Computed values

NiPd2 [#12]
functional: DFT-PBEsol
minimum atomic pair distance r_min: 2.444 Å

Ga2InTe4 [#82], neutral Ga vacancy defect, 35-atom cell
functional: DFT-r2SCAN
remark: doubtful: this method may have relaxed the cell to another structure than the given one
DOS near E_F (about ±0.4 eV): 0.205 states/eV per atom

monoclinic O4WZn, Ge on the Zn site, 1 in 4
functional: DFT-HSE06
remark: doubtful
calculated maximum bandgap in the neighbourhood of the Fermi energy: 2.138 eV

Li3O4Ta [#12], neutral O vacancy defect (next to 5 Li and 1 Ta), 48-atom cell
functional: DFT-r2SCAN
largest atomic spin magnetic moment: 0.203 μB

GePt8 (100) surface [#139], 8.3 Å film
functional: PET-MAD-S 1.6 (machine-learned potential)
surface energy σ: 1.60 J/m2

Cu2LaSi2Y (11-20) surface [#164], 8.3 Å film
functional: r2SCAN+D3(BJ)-ATM
remark: doubtful: the cells may differ in a second way, such as a distortion that only some of them made, so their differences needn't come from the stated change
work function Φ: 3.49 eV

CuSb3Ti2 [#115]
functional: PBEsol+DMFT
largest long-lived d-shell local moment in the paramagnetic state: 0.258 μB
instantaneous d-shell moment (maximum over sites): 1.667 μB

PbGe4O9 [C2], neutral O vacancy (site 5 of 5), 28-atom cell
functional: DFT-HSE06
calculated maximum bandgap in the neighbourhood of the Fermi energy: 3.636 eV
calculated energy of the lowest unoccupied state relative to the highest occupied state: 3.636 eV

Nb2PtS8Sn [#6]
functional: rVV10
V/N: 20.9 Å³ per atom

HfNi2Si2 [#139], Pd on the Si site, 25% Pd
functional: DFT (LDA)
DOS near E_F (about ±0.4 eV): 0.694 states/eV per atom

AgPd2Sc2 (100) surface [#127], 3.7 Å film
functional: DFT-HSE06
calculated bandgap: 0.00 eV

beta-Ga2O3 [C2/m]
functional: DFT-PBEsol
unit cell dimension a: 12.28 Å
b-axis length: 3.050 Å
lattice constant c: 5.814 Å
theoretical density: 5.885 g/cm^3
mean NN distance: 1.868 Å
β (conventional cell): 103.7 degrees
lab value: a = 12.214, b = 3.037, c = 5.798 Å (beta (monoclinic), on the paper's own axes), density = 5.88 g/cm³ (β, X-ray density)

Ta3Mo5 [I4mm], (100) surface, 4.5 Å film
functional: DFT-HSE06
calculated bandgap: 0.00 eV

Ga2In2S3Se [#8], atomically thin sheet, 1 layer
functional: HSE06+D3
calculated lowest direct bandgap: 2.901 eV

RbK2H2F [I4/mmm], (100) surface, 7.9 Å film
functional: DFT-HSE06
z_max − z_min of the slab's atomic positions: 6.298 Å
minimum atomic pair distance r_min: 2.649 Å

Bi2GeSe4 [#166], Mg on the Bi site, 1 in 8
functional: DFT-HSE06
calculated maximum bandgap in the neighbourhood of the Fermi energy: 0.986 eV
calculated energy of the lowest unoccupied state relative to the highest occupied state: 0.000 eV

Ga4GeMg2N8Sn [#38]
functional: PET-OMat-S (machine-learned potential)
enthalpy of formation: -0.44 eV atom⁻¹

Al3GaO10Ti2 [#8]
functional: DFT-PBEsol
calculated bandgap: 3.03 eV

Nb2Si2Ta (100) surface [#127], 13.4 Å film
functional: optB88-vdW
work function Φ: 4.58 eV

BaBe2N2 (101) surface [#140], 9.3 Å film
functional: TASK
ionisation energy: 2.83 eV

In2S2Se, neutral Se vacancy defect in a sheet, 35-atom cell, from the pure elements
functional: MACE-MPA-0 (machine-learned potential)
energy of formation: 0.80 eV

GeS2Sc3 [#164]
functional: DFT-PBEsol
V/N: 18.1 Å³ per atom

Cu3In [#194], Hg on the In site, 1 in 6
functional: DFT-r2SCAN
energy of substitution: 0.56 eV

alpha-K3NiO2
functional: HLE16
remark: doubtful
calculated maximum bandgap in the neighbourhood of the Fermi energy: 1.771 eV